When hexagonal close-packed Ti ((0001)-plane biaxial strain: +1%) is calculated with MEAM (force field) (remark: without LO-TO splitting), the highest zone-center phonon frequency is 255 cm-1.

We ran MACE-MPA-0 (machine-learned potential) on WSi₃O₈ in #5 (remark: without LO-TO splitting) and found that its highest zone-center phonon frequency is 1114 cm-1.

When B₂AlSb₃ in #44 is calculated with PBEsol (remark: without LO-TO splitting), the highest zone-center phonon frequency is 567 cm-1.

When Al₅P₄As in #160 (in the unit cell of Ga₅P₄As) is calculated with PBE (remark: without LO-TO splitting), the highest zone-center phonon frequency is 458 cm-1.

We ran PET-OMat-S (machine-learned potential) on KAg2BN2 in I4/mmm (remark: without LO-TO splitting) and found that its highest zone-center phonon frequency is 1619 cm-1.

When VS2 in P-3m1 is calculated with PBE+D3(BJ) (remark: without LO-TO splitting), the highest zone-center phonon frequency is 451 cm-1. In experiments on VS2 (P-3m1), the highest zone-centre phonon is 390 cm⁻¹ (powder, 5 K, far-infrared absorption in a CsI pellet).

We ran PBEsol on Mn₂OS in #11 (remark: without LO-TO splitting) and found that its highest zone-center phonon frequency is 408 cm-1.

When Ba₂LaTaO₆ in #25 (under 2 GPa pressure) is calculated with PBEsol (remark: without LO-TO splitting), the highest zone-center phonon frequency is 794 cm-1.

We ran PET-MAD-S 1.6 (machine-learned potential) on LiAgGeS3 in P21 (remark: without LO-TO splitting) and found that its highest zone-center phonon frequency is 418 cm-1.

We ran r2SCAN on NiAs-type SnCu (+0.5% [0001] uniaxial strain) (remark: without LO-TO splitting) and found that its highest zone-center phonon frequency is 226 cm-1.

When HfZr3N4 in C2/m is calculated with SevenNet-0 (machine-learned potential) (remark: without LO-TO splitting), the highest zone-center phonon frequency is 476 cm-1.

When ε-TiH₂ is calculated with r2SCAN (remark: without LO-TO splitting), the highest zone-center phonon frequency is 1409 cm-1.

When Sr2Mn2SiGe in Pmm2 is calculated with PET-OMat-S (machine-learned potential) (remark: without LO-TO splitting), the highest zone-center phonon frequency is 306 cm-1.

When Ge₂Si in #119 ((001)-plane biaxial strain: -1%) is calculated with MACE-MPA-0 (machine-learned potential) (remark: without LO-TO splitting), the highest zone-center phonon frequency is 343 cm-1.

When Hf₃Zr₂O₄N in #160 is calculated with SevenNet-l3i5 (machine-learned potential) (remark: without LO-TO splitting), the highest zone-center phonon frequency is 746 cm-1.

When HfC in #186 is calculated with r2SCAN (remark: without LO-TO splitting), the highest zone-center phonon frequency is 679 cm-1.

When CuPt-ordered GaAlAs₂ (+0.75% [0001] uniaxial strain) is calculated with GFN1-xTB (tight binding) (remark: without LO-TO splitting), the highest zone-center phonon frequency is 320 cm-1.

We ran LDA on Rb2CsScF6 in I4/m (remark: without LO-TO splitting) and found that its highest zone-center phonon frequency is 520 cm-1.

When C15 MgCu₂ (under 20 GPa pressure) is calculated with PBEsol (remark: without LO-TO splitting), the highest zone-center phonon frequency is 413 cm-1.

When BaCd2S3 in Cmmm is calculated with PET-MAD-S 1.6 (machine-learned potential) (remark: without LO-TO splitting), the highest zone-center phonon frequency is 286 cm-1.

We ran PET-OMat-S (machine-learned potential) on cubic SrTiO3 in Pm-3m (remark: without LO-TO splitting) and found that its highest zone-center phonon frequency is 510 cm-1. As measured, it has a highest zone-centre phonon of 546 cm⁻¹ (cubic perovskite, earlier experimental reports).

When PbGeCTe in R3m is calculated with rVV10 (remark: without LO-TO splitting), the highest zone-center phonon frequency is 649 cm-1.

When Ga₂TeSe in #160 ((0001)-plane biaxial strain: -1.5%) is calculated with PBE+D3(BJ) (remark: without LO-TO splitting), the highest zone-center phonon frequency is 299 cm-1.

When SnSiO₄ in #65 ((001)-plane biaxial strain: -2%) is calculated with PBEsol (remark: without LO-TO splitting), the highest zone-center phonon frequency is 868 cm-1.